DFT results

Compound	Space group	System	Method	Remark	Mean atomic volume [Å³ per atom]	experiment
VPt2Si3	Pmc21	-	PET-OMat-S (machine-learned potential)	-	14.5	-
BiAlO3	R-3	-	SevenNet-0+D3(BJ) (machine-learned potential)	doubtful: it relaxed to a cell whose proportions differ from the given one's by over 8%	13.0	-
10H-ZnS	-	started as P63mc (form 1)	PBE	-	20.1	volume = 19.76 Å³/atom (10-layer polytype, diffraction)
CoNi4Si10	I4/mmm	+2% biaxial strain in the (001) plane	r2SCAN	-	13.0	-
Mg2ZrSnO6	P4/mmm	-	MACE-MPA-0 (machine-learned potential)	-	13.6	-
Nb3GeO8	P4/mmm	-	PBE	-	10.7	-
GaAlSb2	Pmn21	-	r2SCAN	-	29.2	-
CuYS2	Pnma	-	PBE+D3(BJ)	-	19.6	volume = 21.06 Å³/atom (diffraction)
Pb5C4Ge	R3m	at 1.5 GPa	LDA	-	19.9	-
GeZrSi2O8	I-4m2	-	PBEsol	-	10.2	-
PdNiSi2	P21/m	+1% biaxial strain in the (001) plane	PBEsol	-	13.3	-
HfZrO4	P-4m2	-1.5% uniaxial strain along [001]	PET-OMAD-S (machine-learned potential)	-	10.9	-